Calculated properties

formula; space group; system; method; result; measured
Sr3Ag5; R-3m; -; r2SCAN+rVV10, for its lowest face; "surface formation energy per unit area 0.33 J m-2; workfunction ϕ 2.66 eV"; -
Li4Ba2SrBi4; Immm; (015) surface; r2SCAN+rVV10; surface energy 0.69 J m-2; -
ScGeH3CO3; R-3; -; G0W0 from r2SCAN; computed E_g^QP (G₀W₀) 7.03 eV; -
La2NiCl4; I4/m; no spin; r2SCAN+rVV10; V/N 27.4 Å³/atom; -
PdSn3O8; Cmmm; (010) surface; band alignment in G0W0 (on r2SCAN's bands); "G0W0 ionization potential of the most stable surface 8.62 eV; G0W0 electron affinity 6.12 eV"; -
Bi2O3; Ia-3; -; r2SCAN+rVV10; V/N 17.0 Å³/atom; Bi2O3 (P-421c): volume = 16.88 Å³/atom (diffraction)
Tl2Mg2S3; R-3m; -; r2SCAN; magnetization M 0.00 Bohr magnetons per atom; -
Ba2TaN3; C2/c; (010) surface; r2SCAN; surface energy 0.53 J m-2; -
In14N9; I-4m2; (001) surface; r2SCAN+rVV10; surface energy 0.56 J m-2; -
SnMoO4; I41md; -; SCAN; V/N 11.7 Å³/atom; -
Cs2RbAl2AsSe3; Pmn21; -; r2SCAN+rVV10; bulk elastic modulus 23 GPa; -
SrB5C2N2H3; P1; beryllium substitutional on boron (Be_{B}); the study of a defect (r2SCAN, against HSE06's band edges); dopant formation energy ΔE_f at E_F = E_VBM + E_g/2 0.90 eV; -